formula, symmetry, case, theory, remark, result, observed
tetragonal LaSH, P4/nmm, "(100) face, 4.1 Å thick film", r2SCAN+SOC, -, calculated lowest direct band-gap energy E_dir 3.179 eV, -
rhombohedral GaVC₂, R3m, "Va_Ga[0] defect, 28-atom simulation cell", DFT-PBEsol, -, mean radial shift ⟨Δr⟩ of the defect's first neighbours (negative if inward) 0.110 Å; maximum change in position of a host atom 0.171 Å, -
Bi4SSeTe4, C2/m, "sheet, 2 layers", r2SCAN+rVV10, -, E_vac − E_CBM 4.55 eV, -
RhCo, P-6m2, "(11-20) surface, 6.6 Å film", DFT-PBE, -, net spin moment 1.40 μB per atom, -
trigonal TiSnS₃Se, P3m1, "Br_Se defect, substituted fraction x = 1/4", DFT (LDA), doubtful, total magnetization of the cell 0.000 μB; largest atomic spin magnetic moment 0.000 μB, -
cubic MgAg₆Cl₈, Fm3̄m, "Va_Ag[0] defect, 30 atoms per supercell, pure elements as reference", DFT-PBEsol, -, formation energy 0.15 eV, -
WC-type VN, -, "(112̄0) face, 5.5 Å thick film", DFT-PBE, -, mean NN distance 1.960 Å; z_max − z_min of the slab's atomic positions 3.902 Å; shortest interatomic contact 1.901 Å, -
tetragonal FeTa₂O₆, P4₂/mnm, "(100) face, 7.2 Å thick film", DFT-r2SCAN, -, ionization potential 5.29 eV, -
orthorhombic LaMnSi₂, Cmcm, -, RPBE, -, calculated band gap 0.00 eV, -
gamma-CuBr, F4̄3m, "(110) face, 10.1 Å thick film", DFT-HSE06, -, ionization potential 6.16 eV, -
triclinic ordered Ga₀.₅Al₀.₅Bi, P1, "As_Bi defect (site 6 of 6), substituted fraction x = 1/12", DFT-r2SCAN, -, substitution energy E_sub -0.82 eV, -
InTe, P63/mmc, "sheet, 2 layers", HSE06@PBE, -, calculated band gap 1.44 eV, "InTe (P63/mmc): band gap 1.8 eV (film, 2 layers, scanning tunnelling spectroscopy)"
orthorhombic ordered TiNiGe₀.₅Si₀.₅, Pmn2₁, "(100) face, 3.7 Å thick film", DFT-PBEsol, -, work function 4.47 eV, -
rh-In₂O₃, -, "(101̄1) face, 4.6 Å thick film", DFT-PBE, -, calculated band gap 1.06 eV, "bulk In2O3 (corundum type, R-3c): band gap 3.0 eV (approximate)"
orthorhombic YScSi₃N₄O₃, Cmm2, -, DFT-PBEsol, -, directional harmonic mean hole mass ⟨1/mh*⟩⁻¹ 1.464 m0, -
monoclinic ordered In₀.₆Al₀.₄As, Cm, "Sn_In defect (site 2 of 2), substituted fraction x = 1/9", DFT-r2SCAN, -, cell parameter a 7.259 Å; lattice parameter b 21.22 Å; lattice constant c 4.181 Å; mean dopant–neighbour distance over the 4 closest atoms 2.679 Å; lattice volume change on a per-atom basis 1.038 %, -